First-principles data

ordered Cd0.5Zn0.5S0.25Se0.75 in R3m, substitutional Br on the Se site (next to 4 Zn), 1 out of 12
functional: HSE06 hybrid DFT
calculated largest energy gap near the Fermi level: 1.403 eV
calculated HOMO-LUMO gap: 0.000 eV

CdZn5SSe5 in P3m1, substitutional In on the Zn site (site 1 of 5), 1 out of 15
functional: DD-r2SCANH
calculated largest energy gap near the Fermi level: 1.693 eV
calculated HOMO-LUMO gap: 0.000 eV

Na4CdAs2 in R-3m, neutral vacant Na site (9-fold site), 28-atom supercell
functional: HSE06 hybrid DFT
remark: doubtful: differences from other cells or methods may come from unequal k-meshes, smearings or other settings
calculated largest energy gap near the Fermi level: 0.753 eV
total spin magnetic moment of the cell: 1 μ_B
largest on-site spin moment: 0.131 μ_B

ordered W0.25Mo0.75S0.5Se1.5 in Pmm2
functional: HISS
calculated largest energy gap near the Fermi level: 1.312 eV
calculated HOMO-LUMO gap: 1.312 eV

CdI2-type SiS2 in P-3m1, V substituting for Si, 1 in 9
functional: HSE06+D3(BJ)
remark: doubtful
calculated largest energy gap near the Fermi level: 0.870 eV

CsGeO6I in P312, neutral I interstitial, 27-atom cell
functional: DFT (PBEsol)
calculated largest energy gap near the Fermi level: 1.334 eV
calculated HOMO-LUMO gap: 0.000 eV

Cu2GeSSe2 in Cm, substitutional N on the S site, 1 out of 6
functional: r2SCAN+D3(BJ)
calculated largest energy gap near the Fermi level: 0.415 eV
calculated HOMO-LUMO gap: 0.000 eV

TeO2 in Ima2, substitutional S on the O site (site 2 of 3), 1 out of 32
functional: DFT (PBEsol)
calculated largest energy gap near the Fermi level: 2.323 eV
calculated HOMO-LUMO gap: 2.323 eV
experiment: undoped TeO2 (P41212): band gap = 3.58 eV (powder, 295 K, diffuse reflectance)

Ag3AsS4 in Pmn21, substitutional Bi on the As site, 1 out of 4
functional: DFT-LDA
calculated largest energy gap near the Fermi level: 0.844 eV
calculated HOMO-LUMO gap: 0.076 eV

Rb2MnSe2 in Ibam, Co substituting for Mn, 1 in 6
functional: HSE03
remark: not the ground state
calculated largest energy gap near the Fermi level: 2.419 eV
calculated HOMO-LUMO gap: 2.419 eV
total spin magnetic moment of the cell: 28 μ_B
largest on-site spin moment: 4.461 μ_B

Ga7P2As5 in I-4m2, substitutional Bi on the As site (site 3 of 3), 1 out of 10
functional: HSE06 hybrid DFT
calculated largest energy gap near the Fermi level: 1.240 eV
calculated HOMO-LUMO gap: 1.240 eV

In3Al4P2As5 in P1
functional: optB86b-vdW
calculated largest energy gap near the Fermi level: 1.074 eV
calculated HOMO-LUMO gap: 1.074 eV